tetragonal FeRhAl₂ (P4/mmm), (110) surface, film 8.2 angstroms in thickness / DFT-r2SCAN / net magnetic moment μ 0.6 μB/atom
tetragonal MgMnPd₆ (I4mm), neutral Mn_Mg defect, supercell size: 32 atoms / HSE12s / max. atomic spin moment ms 4.604 μB
Ba4Ta2O9 (P63/m) / MS0 / computed largest energy gap near the Fermi level 4.507 eV / computed occupied-unoccupied gap 4.507 eV
MgAg₃Zn₃, thin (0001)-oriented layer, ~9 Å thick, indexed on the ordered crystal's axes / DFT-HSE06 / DOS within ~0.2 eV of EF 0.349 states/eV per atom
orthorhombic CuNiIrS₄ (Imma) / DFT-PBEsol / DOS within ~0.4 eV of EF 0.510 states/eV per atom
Ca₂AlF₈, thin (100)-oriented layer, ~13 Å thick, indexed on the ordered crystal's axes / DFT-PBEsol / vacuum work function 7.5 eV
orthorhombic La₂CoIn (Cmcm) / PET-OMat-S (machine-learned potential) / K0 41 GPa
tetragonal TaNb₅W₂ (I4/mmm), (100) surface, film 11.4 angstroms in thickness / WC / DOS within ~0.2 eV of EF 1.046 states/eV per atom
orthorhombic CrRu₃ (Pmmn), (001) surface, film 4.6 angstroms in thickness / DFT-HSE06 (remark: doubtful: it includes the strain energy of another functional's geometry) / γ_surf 2.8 J/m^2
Zr3S2 (Fmmm) / DFT-r2SCAN / computed energy band gap 0.0 eV
V5Se2S2 (C2/m) / PET-OMat-S (machine-learned potential) / atomic volume 15 Å³ per atom
rhombohedral LaCuO₃ (R-3c) / LDA+U / atomic volume 11 Å³ per atom; vs experimental value: volume 11.54 Å³/atom (diffraction)
rhombohedral Nb₂CSb (R-3m) / PET-MAD-S 1.6 (machine-learned potential) / atomic volume 16 Å³ per atom
tetragonal Zr₂NbAu (P4/mmm) / DFT-PBEsol / Debye temperature (elastic) 254.6 K
trigonal IrSF (P3m1), 2D sheet, layer count 2 / MS2 / computed minimum direct energy gap 1.760 eV
tetragonal CoAl₂ (P4/mmm), Zn_Al defect, 1 out of 16 / DFT (LDA) (remark: doubtful: it includes the strain energy of another functional's geometry) / substitutional energy 0.4 eV